crystal, space group, expt., method, volume [Å³/atom]
LiGeO2F, C2/m, -, r²SCAN+rVV10, 10
AlBa2S4Tl, "Pnma, no. 62", -, r²SCAN+rVV10, 27
SiC, Pnnm, "SiC (51-layer polytype, R3m): volume = 10.34 Å³/atom (diffraction)", r²SCAN, 10
Hf3NiO8, "P1, no. 1", -, r²SCAN, 11